Computed values

orthorhombic CsAuCuCl<sub>3</sub> (Ama2) by r2SCAN → formation enthalpy -1.0 eV/atom
cubic Co<sub>3</sub>NiPt<sub>4</sub> (Im-3m) by PBE → magnetic moment 1.0 μB per atom
monoclinic SnGe<sub>7</sub>Si<sub>4</sub> (Cm) by PET-OMat-S (machine-learned potential) → formation enthalpy 0.1 eV/atom
cubic molybdenum diselenide (Pa-3), at 3 GPa by PBEsol → mean atomic volume 19 Å³/atom
NbRu3Al2 (Cmmm) by PBEsol → maximum first-shell Nb–neighbour separation r<sub>max</sub> 2.641 Å
trigonal selenium (P3<sub>1</sub>21), +2% biaxial strain in the (0001) plane by LDA → mean atomic volume 24 Å³/atom [experiment: unstrained Se (P3221): volume 27.10 Å³/atom (diffraction)]
monoclinic Dy<sub>2</sub>Fe<sub>15</sub>Co<sub>2</sub>C (C2/m) by PBE → mean atomic volume 13 Å³/atom
In<sub>3</sub>SbSe<sub>6</sub>, sheet, on the lattice of Bi3SbSe6 by HSE03 (remark: doubtful) → ionization potential (IP) 6.0 eV